DFT results

* Nb2FeZn in #123: DFT-PBEsol density of states N(E) averaged over approximately EF ± 0.2 eV 0.836 states/eV per atom, mean Fermi speed 3.127 10⁵ m/s, G_Hill 69.26 GPa, E_Hill 184.7 GPa, C11 283.4 GPa, C12 132.4 GPa
* C5H13N3O3 in #2: r2SCAN+D3(BJ) cell volume per atom 9 Å³/atom [lab value: volume 9.02 Å³/atom (120 K, diffraction)]